Simulation summary

With r²SCAN, we obtain for gurimite (Ba₃V₂O₈) ([11̄00] axis strained uniaxially by -1.5%) an a of 5.733 angstrom, a unit-cell parameter c of 21.42 angstrom, a calculated density of 5.191 g/cm³, a mean nearest-neighbour distance of 1.929 angstrom, a shortest Ba nearest-neighbour distance of 2.622 angstrom and a longest Ba bond length in the first coordination shell of 2.966 angstrom. Measurements on unstrained Ba3V2O8 (Sr3(PO4)2 type, R-3m) find a density of 5.2 g/cm³ (single crystal, X-ray density, X-ray diffraction). Measurements on unstrained Ba3V2O8 (R-3m) find a = 5.781, c = 21.289 Å (powder X-ray diffraction).

With r2SCAN+D3(BJ)-ATM, we obtain for K2CdSnS4 (I-4) a formation energy of -1.08 eV atom⁻¹.

Calculations on rhombohedral Pb₂BiI (R3̄m) with r²SCAN yield a theoretical bandgap of 0.00 eV.

Calculations on orthorhombic TaPt₂ (Cmcm) ([100] axis strained uniaxially by -1.5%) with OFR2 yield a DOS within ~0.2 eV of EF of 0.382 states/eV per atom, an energy relative to the unstrained structure of 4.432 meV per atom and a stress along the uniaxial loading direction (positive for tension) of -6.125 GPa.

With OFR2, we obtain for beta-cristobalite SiO₂ (I4̄2d) ((100) plane strained biaxially by +4.5%, remaining dimensions unchanged) an energy relative to the unstrained structure of 18.73 meV per atom and a mean in-plane stress σ∥ (positive = tensile) of 4.794 GPa.

With SevenNet-0 (machine-learned potential), we obtain for monoclinic CaGeP₂O₈ (C2/m) a volume per atom of 12.0 Å^3/atom. Measurements on CaGeP2O8 (C2/c) find a volume of 11.48 Å³/atom (293 K, diffraction).

With GGA-PBEsol, we obtain for Na2LiSe3 (Cm) (remark: doubtful) an average electronic part of the relative permittivity of 6.514 and a zero-frequency electronic refractive index (directional average) of 2.552.

Calculations on tetragonal Si₂GeC (P4̄m2) with AM05 (remark: doubtful: the cell and its end members may not have kept one structure) yield a formation energy referenced to the F4̄3m phases of SiC and SiGe of 418.2 meV per atom.

Calculations on tetragonal Ir₂InCd (P4/mmm) with r²SCAN yield a volume per atom of 16.6 Å^3/atom.

With r2SCAN+D3(BJ), we obtain for cubic K₂HfTeO₆ (Fm3̄m) ([001] axis strained uniaxially by +2.4%) a theoretical Eg (direct) of 3.151 eV.

With PBE0, we obtain for rhombohedral In₂Ga₃P₄Sb (R3m) (biaxial ε∥ = +0.8%, (0001) plane) a theoretical Eg (direct) of 0.970 eV, an energy relative to the unstrained structure of 1.471 meV per atom and a mean in-plane stress σ∥ (positive = tensile) of 1.224 GPa.

With r²SCAN, we obtain for orthorhombic BaCaHgF₆ (Imm2) (remark: doubtful) an orientationally averaged effective hole mass (harmonic average) of 7.886 mₑ.

Calculations on hexagonal Ti₆Zn₂As (P6̄2m) with rSCAN yield a DOS within ~0.2 eV of EF of 0.878 states/eV per atom.

Calculations on ZrAgAl2 (P4/mmm) with r²SCAN yield a calculated density of 5.954 g/cm³, a mean nearest-neighbour distance of 2.898 angstrom, an a of 4.209 angstrom, a unit-cell parameter c of 3.983 angstrom and a mean distance between the silver site and the 12 closest atoms of 2.924 angstrom.

With SevenNet-l3i5 (machine-learned potential), we obtain for orthorhombic La₂Y₂O₄TeSe (Amm2) a formation energy of -3.01 eV atom⁻¹.

Calculations on L12 MnNi₃ ([110] axis strained uniaxially by -1%) with HSE12s yield a theoretical bandgap of 0.00 eV. Experiment gives unstrained MnNi3 (ordered fcc, Pm-3m) a band gap of 0 eV (metallic, no gap).

With WC, we obtain for monoclinic Au₃NbSe₂STe (Cm) (remark: doubtful: it includes the strain energy of another functional's geometry) a formation energy of -0.29 eV atom⁻¹.

With optB88-vdW, we obtain for rhombohedral KPF₆ (R3̄) a volume per atom of 12.7 Å^3/atom. In the lab, KPF6 (Pa-3) shows a volume of 14.32 Å³/atom (diffraction).

With SG4, we obtain for rhombohedral ordered In₀.₂Ga₀.₈Sb (R3m) (biaxial ε∥ = +2.4%, (0001) plane) an energy relative to the unstrained structure of 9.845 meV per atom and a mean in-plane stress σ∥ (positive = tensile) of 2.247 GPa.

Calculations on orthorhombic Sc₃TiGa₂Co₆ (Immm) with HSE yield a formation energy of -0.23 eV atom⁻¹.

Calculations on tetragonal NbVC (I4̄2d) with GGA-PBEsol yield a DOS within ~0.4 eV of EF of 0.669 states/eV per atom.

Calculations on tetragonal NaIn₃As₂Te₂ (P4̄m2) with optB86b-vdW (remark: doubtful: the gap is so narrow that the bands may be crossed or inverted) yield a theoretical Eg (direct) of 0.098 eV.

With GFN1-xTB (tight binding), we obtain for trigonal NbSi₅C₆ (P3m1) a volume per atom of 11.7 Å^3/atom.

With PBEsol+D3(BJ), we obtain for monoclinic Ca₂Cu₄SeS₃ (Cm) a theoretical bandgap of 0.90 eV.